{"compound": "Ag5BiO5", "space_group": "C2/m", "system": "+0.8% biaxial strain in the (001) plane", "method": "DFT-PBEsol", "D(E) averaged from about 0.4 eV below to about 0.4 eV above EF [states/eV per atom]": 0.346, "strain energy per atom [meV/atom]": 0.541, "average in-plane stress (tensile positive) [GPa]": 0.823}
{"compound": "holmium monoselenide", "space_group": "I4/mmm", "method": "DFT-PBEsol", "remark": "doubtful", "D(E) averaged from about 0.4 eV below to about 0.4 eV above EF [states/eV per atom]": 2.446}
{"compound": "TaSn3S8", "space_group": "P-3m1", "method": "r2SCAN+D3(BJ)", "mean atomic volume [Å³/atom]": 22.0}
{"compound": "Cu2Sb2O2SSe", "space_group": "P4mm", "method": "rev-vdW-DF2", "mean atomic volume [Å³/atom]": 15.9}
{"compound": "AgNCO", "space_group": "Cmcm", "system": "at a pressure of 2 GPa", "method": "PBEsol+D3", "theoretical VBM–CBM gap [eV]": 1.63, "experiment": "AgNCO (Cmcm) at ambient pressure: optical gap = 4.0 eV (optical)"}
{"compound": "NaKPH", "space_group": "P3m1", "system": "uniaxial strain ∥ [11-20]: -1.5%", "method": "r2SCAN+D3(BJ)", "theoretical Eg (direct) [eV]": 1.814}
{"compound": "PPbF7", "space_group": "P-1", "method": "DFT (LDA)", "E_form [eV per atom]": -2.73}
{"compound": "C6H8Cl2N2Ni", "space_group": "P2/c", "method": "SOGGA", "remark": "doubtful", "directionally averaged hole effective mass (harmonic mean) [m₀]": 2.404}
{"compound": "AuCs5AsP", "space_group": "R-3m", "system": "R-3m chemical order, 100% hetero-pairs", "method": "hybrid DFT (HSE06)", "theoretical VBM–CBM gap [eV]": 1.45}
{"compound": "Fe7Pt intermetallic", "space_group": "Pmmm", "method": "hybrid DFT (HSE06)", "magnetic moment per atom [μB per atom]": 2.59}
{"compound": "In6P3AsSb2", "space_group": "P3m1", "method": "MS2", "remark": "doubtful: it includes the strain energy of another functional's geometry", "E_form [eV per atom]": -0.12}
{"compound": "Pb2Si7C", "space_group": "R3m", "system": "on the lattice of Sn2Si7C", "method": "DFT (r2SCAN)", "mean nearest-neighbour (NN) spacing [Å]": 2.255, "Pb-site bond length averaged over the 4 nearest neighbours [Å]": 2.491}